First-principles data

the Hf-Ni-Os compound Hf₅NiOs₄ (P4/mmm) was studied in r2SCAN meta-GGA, where its largest site-resolved magnetic moment equals 0.75 Bohr magnetons, its net magnetization equals 0.00 T, its abs(P(EF)) equals 0.0 % and its ferromagnetic stabilization energy relative to the lowest competing magnetic order equals -41 meV per magnetic atom.
cesium iron ruthenium oxide (CsFeRu₂O₈) (C2/m) was studied in r2SCAN+U (remark: the magnetic order is undecided), where its largest site-resolved magnetic moment equals 3.81 Bohr magnetons and its net magnetization equals 0.00 T.
chromium iodide (CrI₂) (I4₁/amd) was studied in r2SCAN+rVV10, where its largest site-resolved magnetic moment equals 3.67 Bohr magnetons and its net magnetization equals 0.00 T. When CrI2 (Cmc21) is measured, the ordered moment is 2.95 μB (for Cr, 8 K, time-of-flight neutron powder diffraction).
Within DFT (PBE), the Gd-Mg-Pt compound GdMgPt (P-62m) is found to have a largest site-resolved magnetic moment of 7.00 Bohr magnetons, a net magnetization of 0.00 T, an abs(P(EF)) of 0.0 % and a ferromagnetic stabilization energy relative to the lowest competing magnetic order of -5 meV per magnetic atom. As measured, it has a saturation moment per atom of 2.407 μB (saturation magnetization).
Cr₂RbSbSe₂ (P-6m2) was studied in r2SCAN+rVV10, where its largest site-resolved magnetic moment equals 3.20 Bohr magnetons, its net magnetization equals 0.00 T and its ferromagnetic stabilization energy relative to the lowest competing magnetic order equals -42 meV per magnetic atom.
Within r2SCAN+rVV10, CEuN₂ (R-3m) is found to have a largest site-resolved magnetic moment of 6.73 Bohr magnetons, a net magnetization of 1.25 T, an abs(P(EF)) of 100 % and a ferromagnetic stabilization energy relative to the lowest competing magnetic order of 7 meV per magnetic atom.
Within r2SCAN+U, lithium iron oxide (Li₅Fe₃O₈) (P2/m) (remark: the magnetic order is undecided) is found to have a largest site-resolved magnetic moment of 3.97 Bohr magnetons, a net magnetization of 1.09 T, an abs(P(EF)) of 96 % and a ferromagnetic stabilization energy relative to the lowest competing magnetic order of 4 meV per magnetic atom.
cesium silver fluoride (CsAg₂F₅) (P-1) was studied in r2SCAN meta-GGA, where its largest site-resolved magnetic moment equals 0.48 Bohr magnetons and its net magnetization equals 0.00 T.
Within r2SCAN meta-GGA, barium calcium technetium oxide (BaCaTc₂O₆) (P-62c) is found to have a largest site-resolved magnetic moment of 1.39 Bohr magnetons, a net magnetization of 0.00 T and a ferromagnetic stabilization energy relative to the lowest competing magnetic order of -129 meV per magnetic atom.
Within r2SCAN meta-GGA, Li2VS2 (P-3m1) is found to have a largest site-resolved magnetic moment of 2.45 Bohr magnetons and a net magnetization of 0.00 T.
Within r2SCAN meta-GGA, rubidium manganese ruthenium oxide (RbMn₂RuO₆) (C2/m) (remark: the magnetic order is undecided) is found to have a largest site-resolved magnetic moment of 2.97 Bohr magnetons, a net magnetization of 0.00 T and a ferromagnetic stabilization energy relative to the lowest competing magnetic order of -24 meV per magnetic atom.
CoF₃OSb (C2/m) was studied in r2SCAN+U, where its largest site-resolved magnetic moment equals 2.62 Bohr magnetons, its net magnetization equals 0.00 T and its ferromagnetic stabilization energy relative to the lowest competing magnetic order equals -11 meV per magnetic atom.
Within HSE06 hybrid DFT, orthorhombic perovskite F₃MnNa is found to have a largest site-resolved magnetic moment of 4.26 Bohr magnetons, a net magnetization of 0.00 T and a ferromagnetic stabilization energy relative to the lowest competing magnetic order of -25 meV per magnetic atom.
scandium titanium sulfide (ScTi₃S₆) (P1) was studied in r2SCAN meta-GGA (remark: the magnetic order is undecided), where its largest site-resolved magnetic moment equals 0.57 Bohr magnetons, its net magnetization equals 0.00 T, its abs(P(EF)) equals 0.0 % and its ferromagnetic stabilization energy relative to the lowest competing magnetic order equals -3 meV per magnetic atom.
Within DFT (PBE), B₂O₈V₃ (C2/m) is found to have a largest site-resolved magnetic moment of 1.38 Bohr magnetons and a net magnetization of 0.52 T.
iron cobalt osmium silicide (FeCoOsSi) (F-43m) was studied in r2SCAN meta-GGA, where its largest site-resolved magnetic moment equals 3.09 Bohr magnetons, its net magnetization equals 1.20 T, its abs(P(EF)) equals 73 % and its ferromagnetic stabilization energy relative to the lowest competing magnetic order equals 177.7 meV per magnetic atom.